{"formula": "4H diamond (C)", "case": "ε = +1.6% along [0001], all other strain components zero", "xc": "DFT-LDA", "relative permittivity εr (electronic contribution, averaged over directions)": 5.819, "orientationally averaged refractive index in the long-wavelength limit": 2.412, "optical anisotropy Δn (ne − no)": 0.084, "expt.": "unstrained C (Fd-3m): electronic permittivity = 5.7; unstrained C (diamond, Fd-3m): refractive index = 2.417 (white light); unstrained C (graphite, P63/mmc): size of the birefringence = 0.5 (single crystal)"}
{"formula": "AlSb", "xc": "DFT (PBE)", "remark": "doubtful", "relative permittivity εr (electronic contribution, averaged over directions)": 12.16, "expt.": "electronic permittivity = 9.9"}
{"formula": "HfSiC₂", "sg": "P6₃mc, hexagonal", "case": "+1.6% biaxial (0001) strain at constant perpendicular cell length", "xc": "DFT (r2SCAN)", "relative permittivity εr (electronic contribution, averaged over directions)": 10.67}
{"formula": "wurtzite AlN", "sg": "P63mc", "xc": "DFT (PBE)", "relative permittivity εr (electronic contribution, averaged over directions)": 4.543, "orientationally averaged refractive index in the long-wavelength limit": 2.131, "optical anisotropy Δn (ne − no)": 0.051, "expt.": "electronic permittivity = 4.6, refractive index = 2.15 (at 413.3 nm)"}
{"formula": "zinc-blende BP", "sg": "F-43m", "xc": "DFT (PBEsol)", "relative permittivity εr (electronic contribution, averaged over directions)": 9.308, "orientationally averaged refractive index in the long-wavelength limit": 3.051, "optical anisotropy Δn (ne − no)": 0.000, "expt.": "electronic permittivity = 8.2 (zinc-blende), refractive index = 3 (at 632.8 nm, 298 K, Brewster angle)"}
{"formula": "Sb₂SSeTe", "sg": "R3m, rhombohedral", "case": "biaxially strained by -0.75% in the (0001) plane", "xc": "PBE+D3(BJ)", "remark": "doubtful", "relative permittivity εr (electronic contribution, averaged over directions)": 31.71, "orientationally averaged refractive index in the long-wavelength limit": 5.631}
{"formula": "TlYBr₄", "sg": "Cmmm, orthorhombic", "case": "uniaxial strain ∥ [001]: +1.5%", "xc": "DFT (PBEsol)", "relative permittivity εr (electronic contribution, averaged over directions)": 3.840}
{"formula": "GaLiBr₄", "sg": "Cmmm, orthorhombic", "xc": "PBE+D3(BJ)", "remark": "doubtful", "relative permittivity εr (electronic contribution, averaged over directions)": 4.723, "orientationally averaged refractive index in the long-wavelength limit": 2.173}